Calculated properties

crystal	space group	case	functional	remark	result	measured
HfN2Zr(110) surface	P4/mmm, tetragonal	t_film = 4.5 Å	DFT (PBE)	-	work function 2.63 eV	-
Ba2O6ScTa	P4/mmm, tetragonal	-	DFT (r2SCAN)	-	calculated band gap 1.51 eV	Ba2O6ScTa (Fm-3m): band gap 4.66 eV (powder, diffuse reflectance)
CoPtSi4(11-20) surface	R-3m, rhombohedral	t_film = 5.9 Å	DFT (PBEsol)	-	density of states within about 0.2 eV of the Fermi level 0.484 states/eV per atom	-
Bi2S3	-	P substituting for S (3-fold site) in a sheet, 4.76% P	hybrid DFT (HSE06)	-	ionization potential 6.72 eV	-
C2NbTa(11-20) surface	P-6m2, hexagonal	t_film = 7.3 Å	RPBE	-	density of states within about 0.2 eV of the Fermi level 0.513 states/eV per atom	-
CHfN2Zr2(10-10) surface	P-3m1, trigonal	t_film = 11.2 Å	PET-MAD-S 1.6 (machine-learned potential)	-	surface energy 2.90 J/m2	-
Pb5S4Te(010) surface	C2/m, monoclinic	t_film = 8.6 Å	DFT (r2SCAN)	doubtful: it includes the strain energy of another functional's geometry	surface energy 0.27 J/m2	-
As2Ga2InP(100) surface	Imm2, orthorhombic	t_film = 8.1 Å	DFT (PBEsol)	-	ionization potential 5.01 eV	-
actinium mononitride (AcN)	P63mc, hexagonal	(10-10) surface, t_film = 3.7 Å	DFT (r2SCAN)	-	surface energy 0.75 J/m2	-
InN4Sc2Y	I-4m2, tetragonal	with -0.75% equibiaxial strain applied parallel to (001)	DFT (PBEsol)	-	calculated widest gap near the Fermi level 0.663 eV; calculated gap between filled and empty levels 0.663 eV	-
As2CuNiSr(100) surface	I-4m2, tetragonal	t_film = 4.1 Å	DFT (PBE)	doubtful: it includes the strain energy of another functional's geometry	surface energy 0.70 J/m2	-
Ga2SeTe	-	2D slab	DFT (PBE)	doubtful	electron affinity 3.96 eV	-